{"compound": "Mo", "space_group": "Im3̄m", "observed": "a = 3.15 Å (bcc, 298 K)", "method": "r²SCAN+rVV10", "a [Å]": 3.144}
{"compound": "cubic Laves phase SmRh₂", "observed": "a = 7.537 Å (powder X-ray diffraction at room temperature)", "method": "PBE+D3", "a [Å]": 7.526}
{"compound": "ZrCl₃", "space_group": "P6₃/mcm", "observed": "a = 6.36 Å (β-TiCl3 type, X-ray diffraction)", "method": "GGA-PBEsol", "a [Å]": 6.722}
{"compound": "Na₆Si₃OS₈", "space_group": "P2₁/c", "method": "revPBE+D3", "a [Å]": 6.659, "lattice parameter b [Å]": 14.146, "lattice constant c [Å]": 17.065, "beta [degrees]": 113.01}
{"compound": "Ca₄PrO(BO₃)₃", "space_group": "Cm", "observed": "a = 8.135, b = 16.067, c = 3.602 Å (295 K, powder XRD, on the paper's own axes)", "method": "HSE06+D3", "a [Å]": 8.077, "lattice parameter b [Å]": 15.883, "lattice constant c [Å]": 3.585, "beta [degrees]": 101.36}
{"compound": "zinc-blende InP", "space_group": "F-43m", "observed": "a = 5.87 Å (300 K)", "method": "r²SCAN+D3", "a [Å]": 5.881}
{"compound": "tetragonal BaC₂", "observed": "a = 4.4, c = 7.06 Å (C11 type)", "method": "HSE06+D3", "a [Å]": 4.315, "lattice constant c [Å]": 7.160}
{"compound": "ZnCr₂Se₄", "space_group": "Fd3̄m", "observed": "a = 10.44 Å (spinel)", "method": "r2SCAN meta-GGA", "a [Å]": 10.536}
{"compound": "TbPO₄", "space_group": "I4₁/amd", "observed": "a = 6.932, c = 6.061 Å (xenotime, single crystal, single-crystal X-ray diffraction)", "method": "revPBE+D3", "a [Å]": 6.940, "lattice constant c [Å]": 6.079}
{"compound": "t-Se", "observed": "a = 4.36, c = 4.95 Å (298 K, crystalline)", "method": "GGA-PBEsol", "a [Å]": 4.040, "lattice constant c [Å]": 5.120}
{"compound": "spinel MnFe₂O₄", "observed": "a = 8.507 Å (partly inverse spinel, inversion parameter 0.10)", "method": "BLYP", "a [Å]": 8.533}
{"compound": "ICl", "space_group": "P21/c", "method": "SCAN", "a [Å]": 12.310, "lattice parameter b [Å]": 4.354, "lattice constant c [Å]": 11.748, "beta [degrees]": 114.77}
{"compound": "wurtzite-stannite Cu₂MgSiS₄", "observed": "a = 7.563, b = 6.448, c = 6.179 Å (single crystal, single-crystal X-ray diffraction, on the paper's own axes)", "method": "BEEF-vdW", "a [Å]": 7.615, "lattice parameter b [Å]": 6.519, "lattice constant c [Å]": 6.257}
{"compound": "LuCd4O(BO3)3", "space_group": "Cm", "method": "LAK", "a [Å]": 7.996, "lattice parameter b [Å]": 15.897, "lattice constant c [Å]": 3.485, "beta [degrees]": 100.08}
{"compound": "TbVO4", "space_group": "I41/amd", "observed": "a = 7.166, c = 6.317 Å (zircon, powder x-ray diffraction)", "method": "RPBE", "a [Å]": 7.309, "lattice constant c [Å]": 6.375}
{"compound": "bertrandite Be₄Si₂O₇(OH)₂", "observed": "a = 8.713, b = 15.268, c = 4.568 Å (diffraction, on the paper's own axes)", "method": "optB86b-vdW", "a [Å]": 8.720, "lattice parameter b [Å]": 15.175, "lattice constant c [Å]": 4.578}